First-principles data

orthorhombic Sc₂NiP in Amm2 was studied in DFT-PBEsol, where its polycrystalline shear wave velocity equals 3.912 km s⁻¹ and its elastic Debye temperature θD equals 510.6 K.
tetragonal VAu in P4/nmm (pressurized to 8 GPa) was studied in DFT (LDA), where its magnetization M equals 0.11 μB per atom.
Within DFT-r2SCAN, hexagonal Pd₃Ir₃GeSi₂ in P6̄ is found to have a mean density of states in a window of roughly ±0.2 eV centred on EF of 0.615 states/eV per atom.
Within sX-LDA, hexagonal delafossite ScCuO₂ ([0001], [112̄0] shear strain component = +3.38%) is found to have a calculated lowest direct band-gap energy E_dir of 4.273 eV. Experimentally, unstrained ScCuO2 (3-layer polytype, R-3m) has an optical gap of 3.88 eV (powder, UV-vis absorption spectra).
Within WC, rhombohedral In₃Al₂N₄As in R3m (-2% (101̄0) biaxial strain) is found to have a mean density of states in a window of roughly ±0.2 eV centred on EF of 0.053 states/eV per atom.
Within rVV10, tetragonal Sc₃Co₂Pd in P4/mmm is found to have a magnetization M of 0.16 μB per atom.
CdSe in Fm-3m (-1% biaxial strain in the (001) plane) was studied in optB88-vdW, where its calculated VBM–CBM gap equals 0.00 eV. When unstrained CdSe (hexagonal, P63mc) is measured, the band gap is 1.74 eV.
Within revTPSS, cubic SnCuGe in F4̄3m is found to have a cell volume per atom of 18.7 A^3/atom.
cubic NiPt₃Si₈ in Pm3̄m was studied in DFT-r2SCAN, where its calculated VBM–CBM gap equals 0.00 eV.
Within PET-OMat-S (machine-learned potential), AlGa7N8 in P3m1 is found to have a mixing energy relative to AlN and GaN in the P63mc structure of 2.215 meV atom⁻¹.
Within DFT-PBEsol, cubic NiMnCr₄Se₈ in F4̄3m (remark: doubtful) is found to have a cell volume per atom of 19.3 A^3/atom.
tetragonal SrAg₂Te₂ in I4/mmm was studied in DFT (LDA), where its calculated VBM–CBM gap equals 0.31 eV.
monoclinic ordered Sn₀.₃₇₅Ge₀.₆₂₅ in Cm (+1% (001) biaxial strain) was studied in DFT-HSE06, where its mean density of states in a window of roughly ±0.2 eV centred on EF equals 0.026 states/eV per atom, its strain energy equals 1.964 meV atom⁻¹ and its average in-plane stress (tensile positive) equals 1.140 GPa.
Within DFT-r2SCAN, tetragonal MgNaAgSnS₄ in I4̄ (+0.8% strain applied along the [001] axis) is found to have an a-axis length of 5.957 angstrom, a cell length c of 11.25 angstrom, a density ρ of 3.347 g/cm³, a mean NN distance of 2.474 angstrom, a minimum first-shell distance around S of 2.411 angstrom and a longest S bond length in the first coordination shell of 2.684 angstrom.
tetragonal Zr₂SiGeO₈ in I4̄ was studied in DFT-PBEsol, where its modulus of rigidity (Hill average) equals 96.06 GPa, its Hill-averaged Young's modulus equals 253.4 GPa, its ω_max(Γ) of the simulation cell equals 840.9 1/cm, its mixing energy relative to ZrGeO₄ and ZrSiO₄ in the I41/a structure equals 4.721 meV atom⁻¹, its Hill-averaged Poisson ratio equals 0.319 and its polycrystalline longitudinal sound velocity equals 8.009 km s⁻¹.
Within DFT-PBEsol, tetragonal Li₂SnGeS₄ in I4̄2m is found to have a softest optical mode frequency at q = 0 (negative if unstable) of -66.08 1/cm, an average high-frequency dielectric constant of 9.239 and a mean long-wavelength refractive index of 3.039.